At the GGA-PBE level, Ruddlesden–Popper Ti<sub>2</sub>Sr<sub>3</sub>O<sub>7</sub> (uniaxial strain ∥ [110]: -1.6%) shows a calculated direct band gap of 2.172 eV.
When In0.5Ga1.5O3 (alloy, monoclinic beta-Ga2O3 type (dominant), C2/m) is measured, the band gap is 4.55 eV (film). At the HSE06@PBE level, Ga<sub>3</sub>InO<sub>6</sub> (R3) shows a calculated direct band gap of 3.892 eV.
According to PBE+D3, MgZnF4 (P-421m) (+3% biaxial strain in the (001) plane) has a calculated direct band gap of 4.809 eV.
At the mBJ level, Zn<sub>2</sub>Mg<sub>3</sub>S<sub>5</sub> (Immm) (uniaxial strain ∥ [010]: -3%) shows a calculated direct band gap of 2.579 eV.